Within DFT (LDA), CdTe (I4/mmm) is found to have a volume per atom of 25.9 Å³/atom. In experiments on CdTe (F-43m), the volume is 34.01 Å³/atom (diffraction).

VMnZn6 (P4/mmm) was studied in DFT (LDA), where its magnetization M equals 0.19 μB/atom.

Ag₃Sn (#221) was studied in PET-MAD-S 1.6 (machine-learned potential), where its B0 equals 71 GPa.

PbPdHfO4 (I4mm) was studied in DFT-PBE (remark: doubtful: the gap is so narrow that the bands may be crossed or inverted), where its calculated Eg equals 0.09 eV.

Within DFT-r2SCAN, monoclinic tungsten diphosphide ([001] axis strained uniaxially by +2.4%) is found to have a volume per atom of 14.9 Å³/atom. Experiment gives unstrained WP2 (C2/m) a volume of 14.60 Å³/atom (diffraction).

CdSnO₂ (#99) was studied in DFT (LDA), where its calculated Eg (direct) equals 1.056 eV.

CdBe₃S₂Te₂ (#35) was studied in SevenNet-0 (machine-learned potential) (remark: without LO-TO splitting), where its highest-frequency Γ mode without LO–TO splitting equals 486 cm⁻¹.

Within PET-OMat-S (machine-learned potential), FePdNi₆ (#123) is found to have a volume per atom of 11.5 Å³/atom.

Within CHGNet 0.3.0 (machine-learned potential), HfNiSi₂ (#31) (+0.5% isotropic strain within the (001) plane) is found to have a strain energy of 0.431 meV atom⁻¹ and a half-trace of the in-plane stress tensor (compression negative) of 0.879 GPa.

LaCeO₃ (#156) (+0.8% isotropic strain within the (0001) plane) was studied in CHGNet 0.3.0 (machine-learned potential), where its strain energy equals 1.093 meV atom⁻¹ and its half-trace of the in-plane stress tensor (compression negative) equals 1.299 GPa.

B₂NP (#187) was studied in DFT (LDA), where its calculated Eg (direct) equals 0.499 eV.

Cu₂InScO₄ (#164) was studied in HSEsol, where its calculated Eg equals 2.06 eV.

Ti₃Mo₃C₄Si₂ (#164) was studied in DFT-PBEsol (remark: doubtful: it includes the strain energy of another functional's geometry), where its formation energy per atom equals -0.57 eV atom⁻¹.

Ga₇AlN₂As₆ (#160) was studied in DFT-PBE, where its formation energy per atom equals -0.19 eV atom⁻¹.

Within DFT-PBE, CdZnGa₄O₈ (#216) ([110] axis strained uniaxially by +1.2%) is found to have a calculated Eg (direct) of 2.074 eV.

Within rev-vdW-DF2, rock-salt LaSe (Fm-3m) is found to have a D(E) averaged from about 0.2 eV below to about 0.2 eV above EF of 0.532 states/eV per atom and an average band velocity magnitude at EF of 8.047 10⁵ m/s.

Within DFT-PBEsol, La₂Pd₂GaAs (#44) (in the La₂Ni₂GaAs lattice) is found to have a D(E) averaged from about 0.2 eV below to about 0.2 eV above EF of 0.538 states/eV per atom.

Within BLYP, IrCu (#166) is found to have a calculated Eg of 0.00 eV.

Within GW (G₀W₀@PBE), B1 silver(I) chloride ([001]–[110] shear strain: +3%) is found to have a calculated Eg of 2.10 eV. As measured, unstrained AgCl (Fm-3m) has a band gap of 3.2 eV (indirect).

niobium dioxide (#12) (-1.2% isotropic strain within the (100) plane) was studied in DFT-PBEsol, where its volume per atom equals 13.2 Å³/atom. In experiments on unstrained NbO2 (I41/a), the volume is 11.72 Å³/atom (diffraction).

Within DFT-r2SCAN, Mg₄TiSnO₈ (#216) ([110]–[001] shear strain: +3%) is found to have a mean nearest-neighbour (NN) spacing of 1.945 Å, a shortest Mg–neighbor distance in the first coordination shell of 2.043 Å and a distance from Mg to its farthest first-shell neighbor of 2.114 Å.

Within HSE06@PBE, an isolated sheet of ZrPtS₂Se₂ (in-plane strain: +1.5%, biaxial) is found to have a calculated Eg (direct) of 1.819 eV.

HfZr3O8 (I-42m) (+1.6% biaxial strain in the (110) plane, other dimensions held) was studied in DFT-PBE, where its electron effective mass equals 0.99 mₑ.

Within PET-OMat-S (machine-learned potential), sodium metathioborate (#160) is found to have a formation energy per atom of -0.31 eV atom⁻¹.